DFT results

[GFN1-xTB (tight binding)] Ge9C (space group I-4): volume = 21.5 Å³/atom
[r2SCAN+rVV10] SnMo2S2Se4 (space group P3m1): volume = 21.4 Å³/atom
[EAM (force field)] Au₃Cu₂ (space group P3̄m1, trigonal), uniaxially strained by +3.6% along [112̄0]: volume = 16.0 Å³/atom
[LDA] Zn₇Cu (space group Fmmm, orthorhombic) (remark: doubtful: it relaxed to a cell whose proportions differ from the given one's by over 8%): volume = 12.5 Å³/atom
[HSE06+D3] C₄H₈N₂O₂Se (space group P1̄, triclinic): volume = 9.9 Å³/atom
[PBEsol] NbSn (space group I4/mmm): volume = 22.0 Å³/atom
[PET-OMAD-S (machine-learned potential)] MgCu4Sn-type MgLaNi₄, biaxial ε∥ = -3%, (001) plane: volume = 14.1 Å³/atom
[PET-OMat-S (machine-learned potential)] In₅AsAlP₇ (space group R3m, rhombohedral), biaxial ε∥ = -1%, (0001) plane: volume = 24.8 Å³/atom
[PBEsol] BaSm₂Se₃ (space group P3̄m1, trigonal): volume = 28.9 Å³/atom
[PET-OMat-S (machine-learned potential)] Pb₂SnSSe₂ (space group Imm2, orthorhombic): volume = 28.4 Å³/atom
[PBEsol] V₅Ir (space group Cmmm, orthorhombic), biaxial ε∥ = -1.5%, (100) plane: volume = 12.9 Å³/atom
[r2SCAN+D3(BJ)] C₅H₅Br₅ (space group P2₁/c, monoclinic), pressure: 8 GPa: volume = 12.5 Å³/atom; vs measured: C5H5Br5 (P21/c) at ambient pressure: volume = 16.50 Å³/atom (150 K, diffraction)